crystal	space group	case	method	volume [Å³ per atom]	observed
pseudobrookite magnesium dititanate	-	at a pressure of 3 GPa	PET-OMat-S (machine-learned potential)	11	MgTi2O5 (Cmcm) at ambient pressure: volume = 11.37 Å³/atom (diffraction)
Cd3HgTe4	Cm	-1% biaxial strain in the (010) plane	Stillinger-Weber (force field)	34	-
CdHgTe₂	R3m, #160	-1% strain applied along the [11̄00] axis	PET-OMat-S (machine-learned potential)	37	-
Sr₂AlTaO₆ (strontium aluminum tantalate)	P4/mmm, #123	at a pressure of 4 GPa	MACE-MPA-0 (machine-learned potential)	12	-
NbSi₆C₅Ge₂	R3m, #160	-	GFN1-xTB (tight binding)	15	-
LiInO₂ (lithium indate)	R3̄m, #166	+1.5% strain applied along the [0001] axis	LAK	11	-
Pr₂Ni₁₇Si₉	Fmmm, #69	-	GGA-PBE	13	-
Ca₂TiSnO₆	Fm3̄m, #225	-	MACE-MPA-0+D3(BJ) (machine-learned potential)	12	-
MnFe7	Cmmm	+0.5% biaxial strain in the (010) plane	MEAM (force field)	12	-
Cd₆S₄SeTe	P3m1, #156	-	LDA	26	-
Ge15Si	Pm	-3% uniaxial strain along [010]	GFN1-xTB (tight binding)	24	-
Hf3Ti5N8	P4mm	-	GGA-PBE	11	-